Formula & Symmetry & Case & Theory & Remark & V/N [A^3/atom] & expt. \\
\hline
Sn5S4Te & I4/m & - & DFT (LDA) & - & 24.7 & - \\
ordered Ge$_{0.25}$Si$_{0.75}$ & P3m1 & - & CHGNet 0.3.0 (machine-learned potential) & - & 21.2 & - \\
alpha-quartz SiO2 & P3221 & - & non-SCC DFTB (tight binding) & - & 12.3 & volume = 12.56 Å³/atom (diffraction) \\
1T'-tantalum(IV) telluride & - & uniaxially strained by +1% along [100] & PBE+D3(BJ) & - & 25.4 & unstrained TaTe2 (C2/m): volume = 26.32 Å³/atom (diffraction) \\
tungsten(IV) sulfide & P6$_{3}$/mmc & biaxial ε$_{∥}$ = +1.5%, (0001) plane & PET-MAD-S 1.6+D3(BJ) (machine-learned potential) & - & 18.4 & unstrained WS2 (P63/mmc): volume = 17.68 Å³/atom (diffraction) \\
tetragonal BaTiO3 & P4mm & - & vdW-DF-C09 & - & 12.7 & volume = 12.81 Å³/atom (298 K, diffraction) \\
V$_{3}$Sb$_{2}$Se$_{3}$ & P$\bar{6}$2m & - & PET-OMat-S (machine-learned potential) & - & 20.5 & - \\
W$_{3}$GeSi$_{5}$ & Fmm2 & at p = 16 GPa & DFT-PBE & - & 13.1 & - \\
LiScHfZrO$_{6}$ & I$\bar{4}$ & - & RPBE & - & 12.8 & - \\
NiCu & Cmmm & - & MACE-MPA-0 (machine-learned potential) & - & 11.5 & - \\
ordered Mg$_{2}$HfSi$_{0.5}$Ge$_{0.5}$N$_{4}$ & P1 & - & DFT-PBEsol & - & 12.6 & - \\
zincblende indium monobismuthide & - & - & DFT-PBEsol & - & 38.0 & InBi (P4/nmm): volume = 29.88 Å³/atom (diffraction) \\
Mg3MnTe4 & P-4m2 & - & PET-OMat-S (machine-learned potential) & - & 33.9 & - \\
manganese(II) selenate & Cmcm & AFM, alternating (001) planes & DFT-PBE & - & 13.7 & MnSeO4 (Pnma): volume = 13.39 Å³/atom (diffraction) \\
TaPtSe$_{4}$ & C2/m & at p = 1 GPa & DFT (LDA) & - & 21.0 & - \\
MnP-type zirconium monotelluride & Pnma & - & PET-OMat-S (machine-learned potential) & - & 24.7 & volume = 24.20 Å³/atom (293 K, diffraction) \\
TaSi$_{4}$C$_{5}$ & P3m1 & - & DFT-PBEsol & - & 11.1 & - \\
ordered In$_{0.5}$Al$_{0.5}$BP$_{2}$ & Amm2 & uniaxially strained by +2% along [001] & DFT-PBE & - & 17.2 & - \\
WC-type molybdenum monophosphide & - & - & DFT (LDA) & - & 14.0 & volume = 14.35 Å³/atom (diffraction) \\
hcp metallic silver & P6$_{3}$/mmc & - & DFT-PBEsol & - & 16.6 & volume = 17.81 Å³/atom (diffraction) \\
Sr$_{2}$TiMnO$_{6}$ & P4/mmm & uniaxially strained by -1.2% along [110] & PET-OMat-S (machine-learned potential) & not the ground state & 11.9 & - \\
InGaAlAs$_{3}$ & Cm & 57% unlike-species pairs, Cm ordering & DFT (LDA) & - & 23.9 & - \\
ordered Sn$_{0.25}$Ge$_{0.75}$Se & Cmmm & - & DFT-PBE & - & 23.9 & - \\
Ni$_{4}$MnGeO$_{8}$ & F$\bar{4}$3m & - & PBE+U & - & 10.4 & - \\
ordered InSb$_{0.25}$As$_{0.75}$ & P3m1 & - & DFT-PBE & - & 31.6 & - \\
InGa$_{2}$Al$_{3}$N$_{6}$ & Cm & biaxial ε$_{∥}$ = +1.2%, (010) plane & DFT-PBE & - & 12.0 & - \\
ordered Hf$_{0.8}$Zr$_{0.2}$O$_{2}$ & C2/m & at p = 2.5 GPa & DFT-PBEsol & - & 10.5 & - \\
YIn$_{2}$GaO$_{6}$ & R3 & uniaxially strained by -1% along [1$\bar{1}$00] & PET-OMat-S+D3(BJ) (machine-learned potential) & - & 12.4 & - \\
cristobalite-type boron orthophosphate & - & - & PET-OMat-S (machine-learned potential) & - & 11.0 & volume = 10.38 Å³/atom (diffraction) \\
MgZn$_{2}$Te$_{3}$ & Cm & uniaxially strained by +2% along [100] & PET-MAD-S 1.6 (machine-learned potential) & - & 30.4 & - \\
HfNaTeSe & R3m & at p = 8 GPa & DFT-PBE & - & 22.2 & - \\
HfTi3Si4 & Pmn21 & Pmn21 order with 20% unlike pairs & DFT-PBE & - & 15.5 & - \\